Simulation summary

## orthorhombic Sc4As3Te (Cmmm, no. 65)
r²SCAN results
mass density: 5.10 g/cm³
energy above the convex hull of competing phases: 36 meV per atom
crystal binding energy relative to isolated atoms: 4.92 eV atom⁻¹
electronic density of states at the Fermi level N(EF): 0.27 per eV per atom

## Be2SiO4 (I-4), temperature: 300
r²SCAN results
lattice contribution to the c-axis thermal conductivity at 300 K from Boltzmann transport theory at the r2SCAN level: 78.00 W m⁻¹ K⁻¹

## TlAlO3 (Pnma), temperature: 300, bands: hse06, carriers: electrons, doping: 19
AMSET (r2SCAN's bands fitted to HSE06's, with spin-orbit coupling) results
AMSET-predicted Seebeck coefficient α at 300 K for 10¹⁹ cm⁻³ electron doping: -110 μV K⁻¹
maximum n-type power factor at 300 K (AMSET): 3.5 μW/(cm K²)
(S²σ)_max along the best-performing axis (n-type, T = 300 K, AMSET): 3.9 μW/(cm K²)
ratio of the maximum n-type power factor along the best axis to the worst-axis power factor at the same carrier concentration (AMSET, 300 K): 1.2
zT_max (n-type, 300 K, assumed κ_lat): 0.09

## orthorhombic Pr2AlGe4 (Pnma, no. 62)
PBEsol results
bulk elastic modulus: 76 GPa

## orthorhombic LiNiSi (Pnma, no. 62)
r²SCAN results
average volume per atom: 13.0 A^3/atom

## 1T-Ta2CS2 (P-3m1)
r²SCAN results
E_form: -1.06 eV atom⁻¹

## orthorhombic CsTi4Ge4Te4 (Cmmm, no. 65), spin-orbit: if heavy
the Boltzmann equation for a metal (on r2SCAN's electron-phonon coupling, with PBEsol's spin-orbit correction) results
intrinsic (phonon-limited) resistivity ρe-ph at T = 300 K (r²SCAN plus SOC correction, if any): 29.08 μΩ cm
ρel-ph (T = 300 K, lowest-resistivity direction): 19.43 μΩ cm
ratio of the resistivity along the least conductive direction to that along the most conductive: 105.30
conduction-electron mean free path at 300 K calculated with r2SCAN plus any correction for spin-orbit interaction: 10.9 nm
electron transport relaxation time τtr at 300 K (Drude model, r2SCAN, incl. any SOC correction): 25.0 fs
r2SCAN resistivity of a square wire of width 8 nm at 300 K, including any spin-orbit correction: 30.7 μΩ cm

## rhombohedral CaVO2 (R-3m, no. 166)
r2SCAN+U results
thermal-conductivity-weighted median phonon mean free path Λ50 at 300 K (Boltzmann transport, r2SCAN with Hubbard U): 50.5 nm
r2SCAN+U BTE 4ph share of heat-carrying phonon scattering at T = 300 K: 5.3 %

## BaTaNbO6 (P3)
r2SCANh results
average volume per atom: 15.6 A^3/atom

## cubic Ti3Ni2Ga (Fd-3m, no. 227)
r2SCAN, from the Fermi surface results
mean plasma frequency: 1.71 eV

## cubic Ba2MgNbO6 (Fm-3m, no. 225)
G0W0@r2SCAN results
G0W0/r2SCAN relative band narrowing at EF: 3 %
occupied band width W_occ (G0W0 starting from r²SCAN): 5.14 eV
quasiparticle residue ZF at the Fermi surface in G₀W₀ starting from r2SCAN: 0.46

## Li3Y13O10N6 (R-3m)
r²SCAN results
mass density: 5.46 g/cm³
energy above the convex hull of competing phases: 101 meV per atom
crystal binding energy relative to isolated atoms: 6.27 eV atom⁻¹
electronic density of states at the Fermi level N(EF): 0.12 per eV per atom

## cubic Au2S (Pn-3m, no. 224)
r²SCAN results
bulk elastic modulus: 78 GPa
observed: bulk modulus = 16.4 GPa (cubic cuprite-type, powder, 300 K, diamond-anvil cell synchrotron XRD)

## CsRbGeCl6 (F-43m)
r2SCAN+rVV10 results
bulk elastic modulus: 17 GPa

## monoclinic ZrTiO4 (P2/c, no. 13)
r2SCAN+rVV10 results
net magnetization: 0.00 μ_B/atom

## defect chalcopyrite ZnGa2Te4 (I-4)
r2SCAN+rVV10 results
E_form: -0.45 eV atom⁻¹

## HP3-SiS2, (111) face
r²SCAN results
surface energy σ: 0.70 J m-2

## Hf6Sn2O (Fm-3m)
r²SCAN results
E_form: -0.73 eV atom⁻¹

## monoclinic SiO2 (C2/m, no. 12)
r²SCAN results
highest Γ-point phonon frequency without LO–TO splitting: 1260 cm^-1
strength of the most intense infrared absorption line from 770 to 1250 cm⁻¹, normalised to the whole-spectrum total: 25 %
IR intensity of the strongest mode between 770 and 1250 cm⁻¹: 593 km/mol per formula unit
total IR intensity per unit volume between 770 and 1250 cm⁻¹: 32.46 km/mol per Å³
strongest IR peak position (770–1250 cm⁻¹): 1101 cm^-1
observed: SiO2 (P42/mnm): highest zone-centre phonon = 966.2 cm⁻¹ (Raman)

## orthorhombic CaRh2O4 (Pnma, no. 62)
HSE06 results
computed direct gap Eg^dir: 2.77 eV

## SrHfZr2N4 (R3m)
the bands' velocities (r2SCAN, with PBEsol's spin-orbit correction) results
bare plasma frequency from the r2SCAN functional, after any correction for spin-orbit effects: 4.67 eV

## cubic Mg4B6O13 (I-43m, no. 217)
HSE06 results
computed electronic band gap: 6.76 eV

## tetragonal Al2CO (I-42d, no. 122)
r²SCAN results
bulk elastic modulus: 167 GPa

## tetragonal Cs2RbTlCu4Ge4Se12 (P4cc, no. 103), (110) face
r²SCAN results
surface energy σ: 0.21 J m-2

## tetragonal RuOCl4 (I4, no. 79)
HSE06+D3 results
net magnetization: 0.00 μ_B/atom

## cubic Ta2CrCo20B6 (Fm-3m, no. 225)
r²SCAN results
G-modulus: 131 GPa
elastic modulus: 331 GPa

## hexagonal Hf2BeB3 (P-6m2, no. 187)
r²SCAN results
G-modulus: 209 GPa
elastic modulus: 477 GPa

## CrFe3Si4 (R3)
r²SCAN results
remark: the magnetic order is undecided
net magnetization: 0.00 μ_B/atom

## orthorhombic Cd5Ga2Sb2S5 (Imm2, no. 44)
HSE06 results
computed electronic band gap: 1.22 eV

## cubic HfOSe (P213, no. 198)
r2SCAN+rVV10 results
computed electronic band gap: 2.76 eV

## orthorhombic Fe6SiB2 (Immm, no. 71)
r²SCAN results
average volume per atom: 10.0 A^3/atom

## orthorhombic Sc3O4F (Cmcm, no. 63)
DD-r2SCANH results
energy by which the lowest direct gap exceeds the band gap with the DD-r2SCANH functional: 0.00 eV